First-principles data

r2SCAN gives chalcopyrite AgTlTe2 a calculated density of 6.683 g/cc, a mean nearest-neighbour distance of 2.812 angstrom, an a of 6.549 angstrom, a cell length c of 13.15 angstrom and an average nearest-neighbor distance at the 4-coordinate Tl site of 2.899 angstrom. RPA@r2SCAN gives Zn3WN4 [I-42m, no. 121] (remark: doubtful: it includes the strain energy of another functional's geometry) a formation energy of -0.3 eV/atom. r2SCAN+rVV10 predicts that HfTi3Bi2P2 [P3m1, no. 156] has a formation energy of -0.9 eV/atom. PET-OMat-S (machine-learned potential) gives zircon-type ytterbium orthovanadate an atomic volume of 13 Å3/atom. Measurements on it find a volume of 12.87 Å³/atom (diffraction). HSE06 predicts that NbW2Ge2Si4 [Fmm2, no. 42] (uniaxial [010] strain of -2.25%) has a calculated electronic band gap of 0.0 eV. BLYP gives Mg4SSe2Te [C222, no. 21] (C222 ordering) (remark: doubtful: it includes the strain energy of another functional's geometry) a formation energy of -1.4 eV/atom. r2SCAN+rVV10 gives PdCdCu3 [C2/c, no. 15] an atomic volume of 14 Å3/atom. HSE06 gives LiFeC2O6 [R-3, no. 148] (remark: not the ground state; doubtful) a m_e* of 2.27 m₀. r2SCAN gives LaPt2Al2 [P4/nmm] a formation energy of -1.2 eV/atom. r2SCAN+rVV10 gives PSnF7 [P-1, no. 2] an atomic volume of 12 Å3/atom. PET-MAD-S 1.6 (machine-learned potential) predicts that Ca2ZrTiN4 [P4mm, no. 99] has a lowest q = 0 optical phonon frequency ν_opt (minus sign if imaginary) of 96.37 1/cm. PET-OMat-S (machine-learned potential) predicts that CsRbIrCl4Br2 [I-4m2] has a lowest q = 0 optical phonon frequency ν_opt (minus sign if imaginary) of 31.00 1/cm. r2SCAN predicts that Ba2Pb2Sb2O [I4/mmm, no. 139] has an atomic volume of 32 Å3/atom. r2SCAN predicts that FeMn2Si2 [Immm] has a magnetic moment per atom of 1.6 μB per atom. PBEsol predicts that Co3Ni [R-3m, no. 166] (under biaxial strain of -1.5% in the (0001) plane) has an atomic volume of 10 Å3/atom. DD-PBE0 predicts that C8H32B6CrO2 [P21/c] (at 4.5 GPa) (remark: not the ground state; doubtful: the run may have ended in a false, metastable or unconverged electronic or spin state) has a max. atomic spin moment m_s of 1.967 μ_B. PBEsol gives Ca2ZrTiO6 [P4/mmm, no. 123] an atomic volume of 13 Å3/atom. GW (G0W0 from r2SCAN) gives triclinic silver dimolybdate a calculated minimum vertical band gap of 3.698 eV. In the lab, it shows a smallest direct gap of 2.71 eV (diffuse reflectance). HSE06 gives Au2In2Sb [P-3m1, no. 164] (remark: doubtful) an electronic density of states near the Fermi level (within about 0.2 eV) of 0.327 states/eV per atom. PBEsol gives WCu3Al2 [P63/mmc, no. 194] an atomic volume of 13 Å3/atom. PBEsol gives molybdenum trichloride [Pm-3m, no. 221] an atomic volume of 26 Å3/atom. In experiments on MoCl3 (C2/c), the volume is 22.32 Å³/atom (diffraction). PBEsol gives BaSr2MgTe4 [Cmmm, no. 65] (P2/m ordering, 62% unlike pairs) an atomic volume of 35 Å3/atom. r2SCAN+D3(BJ) gives WMo2Se4Te2 [P3m1, no. 156] (uniaxial [11-20] strain of +3.6%) an atomic volume of 23 Å3/atom. mBEEF gives Y3MnAl3SiGe [P-6, no. 174] (AFM stacking of FM (10-11) layers) (remark: doubtful: it includes the strain energy of another functional's geometry) a total energy relative to the ferromagnetically initialized calculation of -170.9 meV per Mn atom.